{"formula": "Zr2Ti4GeAs2", "sg": "Amm2, orthorhombic", "case": "pressure: 1.5 GPa", "xc": "r²SCAN", "length of lattice vector a [angstrom]": 3.676, "cell parameter along the b axis [angstrom]": 12.26, "cell parameter along the c axis [angstrom]": 7.006, "ρ [g/cm^3]": 6.270, "mean distance to the closest neighbouring atom [angstrom]": 2.641, "minimum distance from Ti to its nearest neighbors [angstrom]": 2.499}
{"formula": "Sr4Zn2N2AsP", "sg": "Pm, monoclinic", "xc": "HSE06", "length of lattice vector a [angstrom]": 6.883, "cell parameter along the b axis [angstrom]": 3.989, "cell parameter along the c axis [angstrom]": 8.544, "ρ [g/cm^3]": 4.577, "mean distance to the closest neighbouring atom [angstrom]": 2.279, "conventional unit cell angle β [°]": 107.9}
{"formula": "Ti2CoPd2Si4", "sg": "P-3m1, trigonal", "case": "-0.8% [11-20] uniaxial strain", "xc": "r²SCAN", "length of lattice vector a [angstrom]": 4.029, "cell parameter along the c axis [angstrom]": 9.908, "ρ [g/cm^3]": 5.756, "mean distance to the closest neighbouring atom [angstrom]": 2.411, "minimum distance from Ti to its nearest neighbors [angstrom]": 2.346, "longest Ti bond length in the first coordination shell [angstrom]": 2.520}
{"formula": "PtZrSe3Te", "sg": "Pm, monoclinic", "xc": "r²SCAN+rVV10", "length of lattice vector a [angstrom]": 6.160, "cell parameter along the b axis [angstrom]": 3.793, "cell parameter along the c axis [angstrom]": 6.271, "ρ [g/cm^3]": 7.375, "mean distance to the closest neighbouring atom [angstrom]": 2.586, "conventional unit cell angle β [°]": 90.59}
{"formula": "KNp2Te6", "sg": "Immm, orthorhombic", "case": "under biaxial strain of +3% in the (001) plane", "xc": "PBEsol", "length of lattice vector a [angstrom]": 4.330, "cell parameter along the b axis [angstrom]": 6.184, "cell parameter along the c axis [angstrom]": 22.24, "ρ [g/cm^3]": 7.132, "mean distance to the closest neighbouring atom [angstrom]": 3.074, "minimum distance from Np to its nearest neighbors [angstrom]": 3.068}
{"formula": "W2V2S5Te3", "sg": "Pm, monoclinic", "xc": "r²SCAN+D3(BJ)", "length of lattice vector a [angstrom]": 5.707, "cell parameter along the b axis [angstrom]": 3.287, "cell parameter along the c axis [angstrom]": 13.28, "ρ [g/cm^3]": 6.758, "mean distance to the closest neighbouring atom [angstrom]": 2.441, "conventional unit cell angle β [°]": 92.56}
{"formula": "Ti2ZrMoS8", "sg": "P2/m, monoclinic", "xc": "rVV10", "length of lattice vector a [angstrom]": 6.030, "cell parameter along the b axis [angstrom]": 3.466, "cell parameter along the c axis [angstrom]": 11.56, "ρ [g/cm^3]": 3.708, "mean distance to the closest neighbouring atom [angstrom]": 2.467, "conventional unit cell angle β [°]": 90.17}
{"formula": "beta-Li3TaO4", "sg": "C2/c", "case": "-3% uniaxial strain along [100]", "lab value": "Li3TaO4 (C2/c): a = 8.508, b = 8.516, c = 9.338 Å (diffraction, on the paper's own axes)", "xc": "HSE06", "length of lattice vector a [angstrom]": 8.239, "cell parameter along the b axis [angstrom]": 8.591, "cell parameter along the c axis [angstrom]": 9.310, "ρ [g/cm^3]": 5.970, "mean distance to the closest neighbouring atom [angstrom]": 1.964, "minimum distance from Li to its nearest neighbors [angstrom]": 2.013}